Simulation summary

Q: What does HSE06@PBE give for a (110)-oriented chalcopyrite silver aluminum selenide surface (thickness t = 6.3 Å)?
A: The computed E$_g$ is 2.13 eV.
Experimentally, bulk AgAlSe2 (chalcopyrite, I-42d) has a band gap of 2.55 eV.

Task: estimate the PBE result for TiZr$_2$HfN$_4$ (P2/m, monoclinic).
Answer: DOS within ~0.4 eV of E$_F$ 0.372 states/eV per atom

Task: estimate the LDA result for a (100)-oriented Ni$_2$CoSi$_6$ surface (Immm, orthorhombic) (thickness t = 7.6 Å).
Answer: E$_{vac}$ − E$_F$ 5.09 eV

Q: What does PBEsol give for the (001) facet of MgO (magnesium oxide) (Fm$\bar{3}$m, cubic) (thickness t = 8.4 Å)?
A: The specific surface energy is 1.03 J/m².
Experimentally, the (001) surface of MgO (Fm-3m) has a surface energy of 1.2 J/m² ((001) face, extrapolated to 0 K).

Q: What does LDA give for R8 germanium?
A: The DOS within ~0.2 eV of E$_F$ is 0.140 states/eV per atom.

Task: estimate the r²SCAN+SOC result for Ga$_7$InSe$_8$ (P$\bar{4}$2m, tetragonal) (remark: doubtful: it includes the strain energy of another functional's geometry).
Answer: ΔH$_f$ -0.44 eV/atom

Task: estimate the PBEsol result for a (11$\bar{2}$0)-oriented Al$_2$GaIn$_2$As$_5$ surface (R3m, rhombohedral) (thickness t = 8.3 Å).
Answer: conduction band minimum below the vacuum level 4.08 eV

Q: What does PBE give for an As-on-Ge substitution (As$_{Ge}$) (next to 1 Ge and 3 Sn) in SnGe$_3$ (R3m, rhombohedral) (1-in-21 replacement) (remark: doubtful)?
A: The DOS within ~0.4 eV of E$_F$ is 0.136 states/eV per atom.

Q: What does HSE06@PBE give for a neutral S vacancy (V$_{S}$) in ZnCdSSe (R3m, rhombohedral) (periodic cell with 28 atoms)?
A: The computed widest DOS gap near the Fermi level E$_F$ is 2.675 eV and the computed energy gap between occupied and unoccupied states is 2.675 eV.
Experimentally, Cd0.5Zn0.5S0.5Se0.5 (wurtzite, P63mc) has a band gap of 2.45 eV (film, 300 K, optical transmission).

Q: What does PBEsol give for an O-on-C substitution (O$_{C}$) (next to 2 Hf and 4 Ti) in TiHfC$_2$ (P4/mmm, tetragonal) (1-in-16 replacement)?
A: The length of lattice vector a is 3.169 Å, the lattice constant c is 4.442 Å, the average nearest-neighbor distance at the 6-coordinate dopant site is 2.291 Å and the per-atom volume change ΔV/V$_0$ is -0.040 %.

Q: What does r²SCAN give for a P-on-O substitution (P$_{O}$) in Li$_8$S$_3$O (Pm$\bar{3}$m, cubic) (1-in-4 replacement)?
A: The net μ$_{spin}$ per cell is 1 μB and the maximum site-projected spin moment is 0.303 μB.

Task: estimate the RPBE result for a (010)-oriented orthorhombic platinum silicide surface (thickness t = 7.3 Å) (remark: doubtful: it includes the strain energy of another functional's geometry).
Answer: specific surface energy 1.26 J/m²

Task: estimate the WC result for a (0001) slab of Ti (titanium) (≈9 Å thick, Ti → Nb substitution at the outermost Ti sites).
Answer: DOS within ~0.2 eV of E$_F$ 1.880 states/eV per atom

Q: What does r²SCAN+rVV10 give for a (111)-oriented Sn$_3$Y surface (Pm$\bar{3}$m, cubic) (thickness t = 13.3 Å)?
A: The E$_{vac}$ − E$_F$ is 3.88 eV.

Task: estimate the PBE result for the (010) surface of Zr2CN (C2/m) (6.6 Å film).
Answer: E$_{vac}$ − E$_F$ 3.17 eV

Q: What does r²SCAN+D4 give for AlCu$_3$Ag$_4$ (Pmm2, orthorhombic)?
A: The DOS within ~0.4 eV of E$_F$ is 0.275 states/eV per atom.

Q: What does PBE give for a (100)-oriented La$_2$Na$_2$Sb$_2$O surface (Imm2, orthorhombic) (thickness t = 4.7 Å)?
A: The conduction band minimum below the vacuum level is 2.18 eV.

Task: estimate the LDA result for the (001) surface of B20 RuGe (P213) (7.3 Å film) (remark: doubtful: it includes the strain energy of another functional's geometry).
Answer: specific surface energy 2.08 J/m²

Q: What does LDA give for a sheet of In2TeSe (C2/m) (1 layer)?
A: The conduction band minimum below the vacuum level is 3.98 eV.

Task: estimate the PBE result for MnNbB$_2$ (Amm2, orthorhombic).
Answer: length of lattice vector a 3.049 Å, b 3.187 Å, lattice constant c 8.261 Å, volumetric mass density 7.010 g/cm3, nearest-neighbor distance averaged over all atoms 2.048 Å and separation of the closest pair of atoms 1.801 Å

Task: estimate the PBE+D3(BJ) result for a sheet of Sb2SeSTe (P2/m) (2-layer stack).
Answer: conduction band minimum below the vacuum level 4.72 eV

Task: estimate the PBEsol result for a (100)-oriented NiBe$_3$ surface (I4/mmm, tetragonal) (thickness t = 7.8 Å).
Answer: DOS within ~0.2 eV of E$_F$ 0.312 states/eV per atom

Task: estimate the MS2 result for a (11$\bar{2}$0)-oriented AuNaTe surface (P6$_3$/mmc, hexagonal) (thickness t = 7.1 Å).
Answer: ionization energy 5.25 eV

Q: What does MACE-MPA-0 (machine-learned potential) give for Al$_4$CuRu (I422, tetragonal)?
A: The C44 is 60.70 GPa and the Poisson's ratio (Voigt–Reuss–Hill average) is 0.297.

Task: estimate the PBE result for neutral interstitial W (W$_{i}$) in WNbS$_3$Se (P3m1, trigonal) (24-atom supercell, elemental reference states) (remark: doubtful: it includes the strain energy of another functional's geometry).
Answer: E$_f$ 0.84 eV

Task: estimate the HSE06 result for a Re-on-Mo substitution (Re$_{Mo}$) in MoWS$_4$ (P$\bar{3}$m1, trigonal) (1-in-8 replacement) (remark: doubtful).
Answer: computed widest DOS gap near the Fermi level E$_F$ 0.531 eV, net μ$_{spin}$ per cell 1 μB and maximum site-projected spin moment 0.327 μB
In the lab, undoped MoWS4 (alloy, P63/mmc) shows a band gap of 1.4 eV (photoluminescence at ambient conditions).

Task: estimate the HSEsol result for HfGeO$_4$ (hafnium germanate) (Cmmm, orthorhombic).
Answer: computed E$_g$ 3.10 eV

Task: estimate the PBE0@PBE result for a (0001)-oriented hexagonal lithium antimonide surface (P6$_3$/mmc, hexagonal) (thickness t = 8.3 Å).
Answer: computed minimum direct band gap 2.628 eV
Experiment gives Li3Sb (Fm-3m) a smallest direct gap of 3.1 eV (film, optical).

Task: estimate the rev-vdW-DF2 result for an As-on-Se substitution (As$_{Se}$) in Sn$_3$S$_4$Se$_2$ (P$\bar{3}$m1, trigonal) (1-in-8 replacement).
Answer: computed energy gap between occupied and unoccupied states 0.000 eV

Task: estimate the r²SCAN result for a Mn-on-Cr substitution (Mn$_{Cr}$) in eskolaite (chromia) (1-in-16 replacement).
Answer: length of lattice vector a 4.959 Å, lattice constant c 13.67 Å, average nearest-neighbor distance at the 6-coordinate dopant site 2.013 Å and per-atom volume change ΔV/V$_0$ 0.243 %

Task: estimate the PBE result for an O-on-N substitution (O$_{N}$) (site 6 of 6) in CrMo$_2$Ta$_3$N$_6$ (P3m1, trigonal) (16.7% O doping).
Answer: DOS within ~0.4 eV of E$_F$ 0.477 states/eV per atom

Task: estimate the HSE06@PBE result for a (11$\bar{2}$0)-oriented AgLaO$_2$ surface (R$\bar{3}$m, rhombohedral) (thickness t = 7.7 Å).
Answer: conduction band minimum below the vacuum level 1.61 eV